{"formula": "CdCsBr3", "sg": "Imma", "xc": "r2SCAN+rVV10", "ΔEf [eV atom⁻¹]": -1.48, "measured": "CdCsBr3 (P63/mmc): formation enthalpy = -743 kJ/mol, or -1.54 eV/atom (powder, 298.1 K, solution calorimetry)"}
{"formula": "FeCaO2", "sg": "I4_1/amd", "xc": "r2SCAN+U", "ΔEf [eV atom⁻¹]": -2.36}
{"formula": "Al2CuHf5", "sg": "I4/mcm", "xc": "DFT-r2SCAN", "ΔEf [eV atom⁻¹]": -0.22}
{"formula": "VNiF7", "sg": "P-1", "xc": "r2SCAN+U", "ΔEf [eV atom⁻¹]": -2.50}
{"formula": "Pt3Tl2S4", "sg": "Fmmm", "xc": "DFT-r2SCAN", "ΔEf [eV atom⁻¹]": -0.45}
{"formula": "ScLiTe2", "sg": "P-3m1", "xc": "DFT-r2SCAN", "ΔEf [eV atom⁻¹]": -1.40}
{"formula": "Mn2OI2", "sg": "I4/mmm", "xc": "DFT-HSE06", "ΔEf [eV atom⁻¹]": -1.25}
{"formula": "MnCrTe2", "sg": "P-3m1", "xc": "DFT-PBE", "ΔEf [eV atom⁻¹]": -0.04}
{"formula": "Au12Na5", "sg": "I-4m2", "xc": "DFT-r2SCAN", "ΔEf [eV atom⁻¹]": -0.32}
{"formula": "SrRaAt4", "sg": "P2_1/m", "xc": "r2SCAN+rVV10", "ΔEf [eV atom⁻¹]": -1.69}
{"formula": "InKO2", "sg": "R-3m", "xc": "DFT-r2SCAN", "ΔEf [eV atom⁻¹]": -1.82}
{"formula": "AuIrHfLi", "sg": "F-43m", "xc": "DFT-r2SCAN", "ΔEf [eV atom⁻¹]": -0.59}